{"formula": "Ga4P2AsSb", "sg": "R3m, no. 160", "xc": "PBEsol+D3(BJ)", "volume [A^3/atom]": 22.5}
{"formula": "CdIn2GeO6", "sg": "P-6m2, no. 187", "case": "pressurized to 2.5 GPa", "xc": "r2SCAN meta-GGA", "volume [A^3/atom]": 12.9}
{"formula": "WMoS2Se2", "sg": "P-6m2, no. 187", "case": "+2% [1-100] uniaxial strain", "xc": "r2SCAN+rVV10", "volume [A^3/atom]": 19.6}
{"formula": "Mo3ReS8", "sg": "Imm2", "xc": "vdW-DF", "volume [A^3/atom]": 19.9}
{"formula": "Sc3In2GaN6", "sg": "R3, no. 146", "xc": "r2SCAN meta-GGA", "volume [A^3/atom]": 14.1}
{"formula": "ε-TaN", "sg": "P-62m, no. 189", "case": "under biaxial strain of +1.5% in the (10-10) plane", "xc": "DFT (PBEsol)", "volume [A^3/atom]": 11.4, "experiment": "unstrained TaN (P-62m): volume 11.34 Å³/atom (diffraction)"}
{"formula": "MgTe", "sg": "Fm-3m", "xc": "DFT (PBEsol)", "volume [A^3/atom]": 25.7, "experiment": "MgTe (P63mc): volume 33.00 Å³/atom (diffraction)"}
{"formula": "Mo2SSe3", "sg": "P-6m2", "case": "-0.75% biaxial strain in the (0001) plane", "xc": "GFN1-xTB (tight binding)", "remark": "doubtful: it relaxed to a cell whose proportions differ from the given one's by over 8%", "volume [A^3/atom]": 19.4}
{"formula": "Ti2HfCN2", "sg": "Immm, no. 71", "xc": "PET-OMAD-S (machine-learned potential)", "volume [A^3/atom]": 10.3}
{"formula": "rock-salt GeC", "sg": "Fm-3m", "case": "+3% biaxial strain in the (001) plane", "xc": "GFN1-xTB (tight binding)", "volume [A^3/atom]": 11.1}
{"formula": "Ta3W2Pt5", "sg": "P4/mmm, no. 123", "xc": "DFT (PBE)", "volume [A^3/atom]": 16.0}
{"formula": "CuCrGeO4", "sg": "P6222, no. 180", "xc": "PBE+U", "volume [A^3/atom]": 16.9}
{"formula": "Sn3C", "sg": "P3m1", "xc": "r2SCAN+rVV10", "volume [A^3/atom]": 23.6}
{"formula": "CrGa4", "sg": "Im-3m, no. 229", "xc": "PET-OMat-S (machine-learned potential)", "volume [A^3/atom]": 18.2}
{"formula": "ordered Ga0.5Al1.5O3", "sg": "R-3, no. 148", "case": "under biaxial strain of +2% in the (0001) plane", "xc": "MACE-MPA-0+D3(BJ) (machine-learned potential)", "volume [A^3/atom]": 9.6}
{"formula": "GePb2", "sg": "P-3m1, no. 164", "xc": "DFT (PBE)", "volume [A^3/atom]": 36.8}
{"formula": "cubic perovskite PbSnO3", "sg": "Pm-3m", "xc": "PET-OMat-S (machine-learned potential)", "volume [A^3/atom]": 14.1, "experiment": "PbSnO3 (Fd-3m): volume 15.39 Å³/atom (diffraction)"}
{"formula": "CsCl-type NiAl", "xc": "SCAN", "volume [A^3/atom]": 11.5, "experiment": "volume 11.96 Å³/atom (diffraction)"}
{"formula": "α-LiIO3", "case": "under biaxial strain of +2% in the (0001) plane", "xc": "DFT (PBE)", "volume [A^3/atom]": 14.5, "experiment": "unstrained LiIO3 (P63): volume 13.44 Å³/atom (diffraction)"}
{"formula": "GeSiCSn", "sg": "Pmm2, no. 25", "case": "pressurized to 4.5 GPa", "xc": "PET-OMAD-S (machine-learned potential)", "volume [A^3/atom]": 17.3}
{"formula": "BaSrNb2O6", "sg": "Fm-3m, no. 225", "case": "under biaxial strain of +1.5% in the (001) plane", "xc": "DFT-LDA", "volume [A^3/atom]": 13.2}
{"formula": "TaRuO4", "sg": "P21/c, no. 14", "xc": "DFT (PBEsol)", "volume [A^3/atom]": 10.1}
{"formula": "Au3Ag3Sb2", "sg": "Pmm2, no. 25", "xc": "DFT (PBEsol)", "volume [A^3/atom]": 19.2}
{"formula": "ordered Zr0.5Ti0.5Se2", "sg": "P-4m2, no. 115", "case": "pressurized to 3 GPa", "xc": "PET-MAD-S 1.6 (machine-learned potential)", "volume [A^3/atom]": 22.4, "experiment": "Zr0.5Ti0.5Se2 (P2/m) at ambient pressure: volume 23.13 Å³/atom (diffraction)"}